Calculated properties

crystal & symmetry & lab value & method & volume [Å³ per atom] \\
\hline
cubic GaLiGe & F-43m & GaLiGe (P63mc): volume 17.07 Å³/atom (diffraction) & vdW-DF-C09 & 18.1 \\